Calculated properties

Compound & Symmetry & Case & Functional & Remark & Result & experiment \\
\hline
fluorite-type AuGa2 & - & - & DFT (PBEsol) & - & bulk modulus 87 GPa & - \\
Li8S3O & Pm-3m & +2.25% biaxial strain in the (001) plane & PBEsol+D3(BJ) & doubtful & hole mass (harmonic mean over directions) 0.740 m_e & - \\
CoPt2Ni & Pmmm & - & DFT (PBE) & - & lattice constant a 2.703 Å; lattice constant b 3.673 Å; lattice constant c 5.415 Å; density 15.69 g/cm³; mean distance to the nearest neighbour 2.651 Å & - \\
Nb2O5 & I4/mmm & - & SevenNet-l3i5+D3(BJ) (machine-learned potential) & - & volume 19.5 Å³/atom & Nb2O5 (C2/c): volume 11.91 Å³/atom (diffraction) \\
wurtzite GaN & - & - & PET-OMat-S+D3(BJ) (machine-learned potential) & - & bulk modulus 174 GPa & bulk modulus 188 GPa (hexagonal) \\
Sb2Se2Te & R3m & +2% (0001) biaxial strain, out-of-plane dimension fixed & HSE06 hybrid DFT & doubtful: the step to a band edge, which was taken from another method's bands, may not hold here & computed band gap 0.29 eV & - \\
beta-Sn3N4 & - & biaxial ε_∥ = -3%, (0001) plane & SCAN & - & energy relative to the unstrained cell 22.39 meV/atom; mean in-plane stress, positive in tension -6.999 GPa & - \\
Ga3Al2As4Sb & R3m & biaxial ε_∥ = +1.6%, (0001) plane & GFN1-xTB (tight binding) & - & volume 24.5 Å³/atom & - \\
CdI2-type SnSe2 & - & - & r²SCAN+D3(BJ) & - & lattice constant a 3.826 Å; lattice constant c 6.222 Å; density 5.824 g/cm³; mean distance to the nearest neighbour 2.712 Å; shortest distance from Sn to its first shell of neighbours 2.712 Å; longest distance from Sn to its first shell of neighbours 2.712 Å & a = 3.807, c = 6.128 Å (diffraction), density 6.01 g/cm³ (trigonal) \\
zincblende InP & - & - & DFT (PBE) & - & density 4.577 g/cm³; mean distance to the nearest neighbour 2.580 Å; lattice constant a 5.959 Å; mean distance from the In site to its 4 nearest neighbours 2.580 Å & density 4.79 g/cm³ (theoretical density), a = 5.87 Å (cubic, single crystal) \\
TiHfCN & R3m & - & DFT (PBE) & - & lattice constant a 3.154 Å; lattice constant c 15.40 Å; density 9.477 g/cm³; mean distance to the nearest neighbour 2.208 Å; shortest distance from Ti to its first shell of neighbours 2.178 Å; longest distance from Ti to its first shell of neighbours 2.218 Å & - \\
wurtzite ZnS & P63mc & -1% biaxial strain in the (0001) plane & r2SCAN meta-GGA & - & energy relative to the unstrained cell 2.236 meV/atom; mean in-plane stress, positive in tension -1.696 GPa & - \\